{"compound": "Li₂IBr", "space_group": "Pna2₁", "method": "r2SCAN+rVV10", "volume [Å³ per atom]": 28.1}
{"compound": "BaU₄O₁₂", "space_group": "Im3̄m", "method": "r²SCAN", "volume [Å³ per atom]": 17.8}
{"compound": "Rb2NiF6", "space_group": "Fm-3m", "method": "r²SCAN", "volume [Å³ per atom]": 16.5, "expt.": "volume = 16.83 Å³/atom (diffraction)"}
{"compound": "zinc metaarsenite (ZnAs₂O₄)", "space_group": "P2₁/c", "method": "r²SCAN", "volume [Å³ per atom]": 14.6, "expt.": "volume = 14.33 Å³/atom (diffraction)"}
{"compound": "γ-Sr₂GeSe₄", "method": "PBEsol", "volume [Å³ per atom]": 28.2, "expt.": "volume = 28.70 Å³/atom (diffraction)"}
{"compound": "LaYO₂Te", "space_group": "P4/nmm", "method": "r2SCAN+rVV10", "volume [Å³ per atom]": 20.5}
{"compound": "Na2CdZnF6", "space_group": "R3", "method": "r²SCAN", "volume [Å³ per atom]": 13.1}
{"compound": "BiIBrCl", "space_group": "Pnma", "method": "r2SCAN+D4", "volume [Å³ per atom]": 37.2}
{"compound": "HfSeS", "space_group": "P3̄m1", "method": "r2SCAN+D4", "volume [Å³ per atom]": 24.2}
{"compound": "kotulskite (palladium monotelluride)", "space_group": "P6₃/mmc", "method": "PBE", "volume [Å³ per atom]": 22.1, "expt.": "volume = 21.17 Å³/atom (diffraction)"}
{"compound": "(NF₄)(HF₂)", "space_group": "I4̄m2", "method": "r2SCAN+D3", "volume [Å³ per atom]": 12.6}
{"compound": "tetragonal pentatantalum trisilicide", "method": "r2SCAN+rVV10", "volume [Å³ per atom]": 15.7, "expt.": "volume = 15.44 Å³/atom (diffraction)"}